1. Ba2TiTaO6 [Fm-3m]: DFT-PBEsol density 7.554 g/cm³, average nearest-neighbor distance 2.186 Å, lattice constant a 8.078 Å, average Ba-site bond length (8 nearest neighbors) 2.856 Å
2. Lu2Bi2AsCl [P3m1], at 1 GPa: PBE+D3(BJ) electronic DOS in a window of about ±0.4 eV centered on the Fermi energy 0.639 states/eV per atom
3. MgCu2O3 [Cmc21]: DFT-PBE average volume per atom 12.0 A^3/atom [experimental value: MgCu2O3 (Pmmn): volume 9.94 Å³/atom (diffraction)]
4. orthorhombic AgPd2Sn [Pmm2]: MACE-MPA-0 (machine-learned potential) Hill-averaged shear modulus GH 22.10 GPa, isotropic Young's modulus in the Voigt–Reuss–Hill (VRH) scheme 61.99 GPa
5. SnSi3O8 [P-4m2]: rigid-ion Morse (force field) lowest ω_opt(Γ) (< 0 if imaginary) -58.71 cm^-1
6. hexagonal W2AlN [P63/mmc]: DFT-PBE electronic DOS in a window of about ±0.2 eV centered on the Fermi energy 0.511 states/eV per atom
7. orthorhombic Li2Ni5Ga3 [Cmcm]: DFT-PBE lattice constant a 4.122 Å, unit-cell edge length b 12.09 Å, cell parameter along the c axis 10.37 Å
8. monoclinic AlB2N3 [Cm], +2% [001] uniaxial strain: DFT-PBE (remark: without LO-TO splitting) ω_max(Γ) 1272 cm^-1
9. D022 NbPd3, -2.4% (100) biaxial strain: PET-OMat-S (machine-learned potential) elastic strain energy 13.42 meV/atom, average in-plane stress (σxx + σyy)/2 (tensile > 0) -5.993 GPa
10. tetragonal Pb2SnRuO6 [P4/mmm]: DFT-PBEsol electronic DOS in a window of about ±0.2 eV centered on the Fermi energy 0.416 states/eV per atom
11. hexagonal ordered WS1.5Se0.5 [P-6m2], P-6m2 chemical order, 20% hetero-pairs: rev-vdW-DF2 density 8.053 g/cm³, average nearest-neighbor distance 2.439 Å, lattice constant a 3.203 Å, cell parameter along the c axis 25.19 Å
12. InGaAl2O6 [R3]: DFT-PBE hole eff. mass (directional harmonic avg.) 1.874 m_0